Simulation summary

Cs$_2$SnI$_6$(111) slab [Fm$\bar{3}$m], t$_{film}$ = 20.9 Å
functional: HSE06@PBE
calculated lowest direct band-gap energy E$_{dir}$: 1.116 eV

NaLaCd4P4 [P2/m], (100) surface, 7.0 Å film
functional: PBEsol
avg. NN distance r$_{NN}$: 2.605 Å
extent of the slab's atomic coordinates along the surface normal: 4.834 Å
min. internuclear distance: 2.483 Å

PbSiGe$_2$ [R3m], neutral Ge vacancy (V$_\text{Ge}$) (next to 3 Pb and 1 Si), vs. pure elements, 28 atoms/cell
functional: PBEsol
E$_{form}$: 0.13 eV

ordered Na$_{0.5}$Li$_{0.5}$SbSe$_2$(010) slab [Cm], t$_{film}$ = 8.6 Å
functional: LDA
calculated bandgap energy: 0.38 eV

CoNi$_2$Cu [Pmm2]
functional: EAM (force field)
K$_0$: 168 GPa

Ti2TaPd3SiGe2 [Pm]
functional: LAK
density of states within about 0.4 eV of the Fermi energy: 0.497 states/eV per atom

CaCd$_2$P$_2$(11$\bar{2}$0) slab [P$\bar{3}$m1], t$_{film}$ = 4.3 Å
functional: PBE0@PBE
calculated bandgap energy: 2.43 eV
experiment: bulk CaCd2P2 (P-3m1): band gap 1.58 eV (powder, photoluminescence)

SbInSeTe2, sheet
functional: LDA
remark: doubtful
ionization potential: 5.03 eV

Ni$_5$PtSi$_3$ [Amm2]
functional: MACE-MPA-0 (machine-learned potential)
remark: doubtful: it relaxed to a cell whose proportions differ from the given one's by over 8%
G$_{Hill}$: 48.99 GPa
VRH Young's modulus: 135.0 GPa
maximum phonon frequency at Γ (simulation cell): 393.9 cm^-1
E$_{mix}$ (ref. Pt$_2$Si and Ni$_2$Si, both P$\bar{6}$2m): 29.40 meV atom⁻¹
VRH Poisson's ratio: 0.377
longitudinal sound speed in the polycrystalline material: 5.308 km/s

Mg4SiGe3N8 [P1]
functional: PET-MAD-S 1.6 (machine-learned potential)
G$_{Hill}$: 97.43 GPa
VRH Young's modulus: 243.4 GPa
maximum phonon frequency at Γ (simulation cell): 851.9 cm^-1
E$_{mix}$ (ref. MgGeN$_2$ and MgSiN$_2$, both Pna21): 2.372 meV atom⁻¹
VRH Poisson's ratio: 0.249
longitudinal sound speed in the polycrystalline material: 8.411 km/s

KNaSe(110) slab [F$\bar{4}$3m], t$_{film}$ = 5.2 Å
functional: PBEsol
ionization potential: 3.70 eV

WMo2 [P-3m1], Cr substituting for W, 16.7% Cr
functional: LDA (VWN)
density of states within about 0.4 eV of the Fermi energy: 0.630 states/eV per atom

ZrTiNO [R3m], neutral Ti on the Zr site (Ti$_\text{Zr}$), 28 atoms per supercell
functional: LDA
density of states within about 0.4 eV of the Fermi energy: 0.421 states/eV per atom

WMo$_6$(001) slab [C2/m], t$_{film}$ = 5.2 Å
functional: PBE
WF: 3.75 eV

Ta$_2$O$_5$(010) slab [Cmmm], t$_{film}$ = 13.1 Å
functional: PBE
ionization potential: 5.61 eV

La$_3$YO$_4$I$_4$ [I4mm]
functional: PBE+D3(BJ)
maximum phonon frequency at Γ (simulation cell): 523.9 cm^-1
E$_{mix}$ (ref. LaOI and YOI, both P4/nmm): 9.613 meV atom⁻¹
hole effective mass (harmonic mean over directions): 0.640 m_e
G$_{Hill}$: 23.14 GPa
VRH Young's modulus: 56.25 GPa
VRH Poisson's ratio: 0.215

PtSnMoSe$_6$ [R3], isolated sheet, N = 2 layers
functional: rev-vdW-DF2
remark: doubtful: the cells may differ in a second way, such as a distortion that only some of them made, so their differences needn't come from the stated change
ionization potential: 5.65 eV

ThBi$_2$(100) slab [P4/nmm], t$_{film}$ = 4.5 Å
functional: r²SCAN
calculated bandgap energy: 0.00 eV

β-NiAs$_2$(010) slab, t$_{film}$ = 11.5 Å
functional: PBEsol
surface energy: 1.18 J/m²

3R-ZnIn$_2$S$_4$
functional: PBE+D3
calculated bandgap energy: 0.31 eV
experiment: band gap 2.99 eV (single crystal, 91 K, optical absorption)

SrZnNF [P4/nmm]
functional: PBEsol
length of lattice vector a: 3.654 Å
cell length c: 8.345 Å
mass density: 5.546 g/cm^3
avg. NN distance r$_{NN}$: 2.268 Å
min. internuclear distance: 2.145 Å

ReAg$_2$Cl$_6$ [R$\bar{3}$], isolated sheet, 1 layer thick
functional: LDA
conduction band minimum below the vacuum level: 5.95 eV

ordered In$_{0.4}$Ga$_{0.6}$P$_{0.2}$As$_{0.8}$ [R3m]
functional: PBEsol
remark: without LO-TO splitting
highest Γ-point phonon frequency: 350 cm^-1

Ti$_2$NbVO$_8$ [P1]
functional: PBEsol
net spin moment: 0.16 Bohr magnetons per atom

HfZrC2 [R-3m], B substituting for C, 1 in 32
functional: PET-OMat-S (machine-learned potential)
energy of substitution: 1.29 eV

hcp Cu(0001) slab [P6$_3$/mmc], t$_{film}$ = 6.4 Å
functional: revPBE
WF: 4.65 eV
experiment: Cu (fcc, Fm-3m): work function 4.6 eV

MgZnTe2 [R3m], (11-20) surface, 8.8 Å film
functional: HSE06@PBE
calculated bandgap energy: 2.90 eV

Hf2ZrSe3Te3 [Cm], sheet, 2 layers
functional: PBE+D3(BJ)
avg. NN distance r$_{NN}$: 2.733 Å
geometric thickness (center to center of the outermost atoms): 10.15 Å
mean interlayer distance: 6.448 Å

ordered GaP$_{0.5}$Sb$_{0.5}$ [R3m]
functional: LDA
density of states within about 0.4 eV of the Fermi energy: 0.062 states/eV per atom

Ge$_4$Bi$_3$SbTe$_{10}$ [Pm]
functional: revPBE
remark: doubtful: the k-points may have missed a band edge, or a crossing of bands
CBM effective mass: 0.22 m_e

Cs2Pb2Br5Cl [I4/mmm]
functional: MACE-MPA-0+D3(BJ) (machine-learned potential)
K$_0$: 22 GPa

ilmenite CdSnO$_3$ [R$\bar{3}$]
functional: BLYP
average volume per atom: 14.2 Å³ per atom